First-principles data

## barium strontium sulfide (BaSr3S4) (P4/mmm, no. 123), (110) face, 9.1 Å thin film
HISS results
calculated band-gap energy: 3.8 eV

## (110)-oriented Bi4 S3 Se3 surface (Pmc21, no. 26), 7.8 Å thin film
DFT (LDA) results
calculated band-gap energy: 1.0 eV

## (010)-oriented monoclinic wolframite-type CuWO4 surface (P2/c, no. 13), 11.0 Å thin film
DFT-HSE06 results
remark: not the ground state
calculated band-gap energy: 2.8 eV
measured: bulk CuWO4 (triclinic, wolframite-related, P-1): band gap = 2.3 eV (300 K, optical absorption)

## UO3 (P212121), (100) surface, 5.2 Å film
DFT-HSE06 results
calculated band-gap energy: 4.1 eV
measured: bulk UO3 (phase not stated): band gap = 2.3 eV

## intermetallic V2Mo (I4/mmm, no. 139)
DFT-HSE06 results
calculated band-gap energy: 0.0 eV

## Fe8Co4Si3Ge (P-43m)
DFT-HSE06 results
calculated band-gap energy: 0.0 eV

## iron boride (Fe2B) (I4/mcm, no. 140)
DFT-HSE06 results
calculated band-gap energy: 0.0 eV
measured: band gap = 0 eV (a metal, no gap)

## lanthanum chromium fluoride (LaCrF6) (Fm-3m, no. 225), (001) face, 4.2 Å thin film
HSE12s results
calculated band-gap energy: 5.1 eV

## potassium manganese oxide (KMnO4) (Pnma, no. 62), (001) face, 11.1 Å thin film
HISS results
calculated band-gap energy: 3.9 eV

## SrZnF4 (I41/a), (001) surface, 5.8 Å film
DFT-HSE06 results
calculated band-gap energy: 7.3 eV

## (001)-oriented intermetallic Pd8Al surface (I4/mmm, no. 139), 7.7 Å thin film
DFT-r2SCAN results
calculated band-gap energy: 0.0 eV

## (100)-oriented intermetallic Ir4Pt5 surface (I4/mmm, no. 139), 16.5 Å thin film
HSE03 results
calculated band-gap energy: 0.0 eV

## potassium mercury thallium telluride (KHgTlTe) (F-43m, no. 216)
DFT-PBEsol results
calculated band-gap energy: 1.1 eV

## calcium gold indium germanide (Ca3AuIn3Ge2) (P-62m, no. 189)
optB86b-vdW results
calculated band-gap energy: 0.0 eV

## intermetallic Ru3CuAl6 (Amm2, no. 38)
DFT-HSE06 results
calculated band-gap energy: 0.0 eV

## (0001)-oriented intermetallic MgIn6Sn2 surface (P-3m1, no. 164), 9.9 Å thin film
DFT-PBEsol results
calculated band-gap energy: 0.0 eV

## (001)-oriented intermetallic RuIr surface (Pmma, no. 51), 9.4 Å thin film
HISS results
calculated band-gap energy: 0.0 eV

## Ca2Rh (Fm-3m), (111) surface, 3.9 Å film
DFT-HSE06 results
calculated band-gap energy: 0.0 eV

## indium bismuth sulfide (In3Bi3S8) (R-3m, no. 166)
DFT-r2SCAN results
calculated band-gap energy: 0.0 eV

## Cu2 Lu1 O2 S1 Sc1 Se1 (Imm2, no. 44)
DFT-r2SCAN results
calculated band-gap energy: 1.7 eV

## silver manganese oxide (AgMnO4) (P21/c, no. 14), (010) face, 12.5 Å thin film
vdW-DF2 results
calculated band-gap energy: 0.8 eV

## (100)-oriented intermetallic PdZn3 surface (I4/mmm, no. 139), 3.7 Å thin film
DFT-HSE06 results
calculated band-gap energy: 0.0 eV

## niobium selenide (NbSe4) (P4/mcc, no. 124)
DFT-PBEsol results
calculated band-gap energy: 0.0 eV

## intermetallic Rh2Co8Pt (C2/m, no. 12)
DFT-HSE06 results
calculated band-gap energy: 0.0 eV

## (11-20)-oriented C1 N3 Nb2 Ta2 surface (P-3m1, no. 164), 4.6 Å thin film
r²SCAN+SOC results
calculated band-gap energy: 0.0 eV

## (010)-oriented As1 F6 K1 surface (C2/m, no. 12), 11.5 Å thin film
DFT-r2SCAN results
calculated band-gap energy: 6.7 eV

## Zn2As2O7 (P-1)
r²SCAN0 results
calculated band-gap energy: 5.2 eV

## Pu2Pd2In (P4/mbm)
DFT-HSE06 results
remark: not the ground state
calculated band-gap energy: 0.0 eV

## Cd2 Cu4 S3 Si2 Te5 (P1, no. 1)
DFT-HSE06 results
calculated band-gap energy: 1.2 eV

## (100)-oriented intermetallic Ni4Cu3 surface (I4/mmm, no. 139), 4.9 Å thin film
HSE12s results
calculated band-gap energy: 0.0 eV

## intermetallic CrRh8, slab cut parallel to the (100) plane, ~8 Å thick ({110} of the parent cubic lattice)
DFT-HSE06 results
calculated band-gap energy: 0.0 eV

## intermetallic Ag7Cu (P4/mmm, no. 123)
DFT-r2SCAN results
calculated band-gap energy: 0.0 eV